Simulation summary

2H-CuInO2 in P63/mmc by MACE-MPA-0+D3(BJ) (machine-learned potential) → mean atomic volume 14 A^3/atom; vs measured: CuInO2 (R-3m): volume 13.60 Å³/atom (diffraction)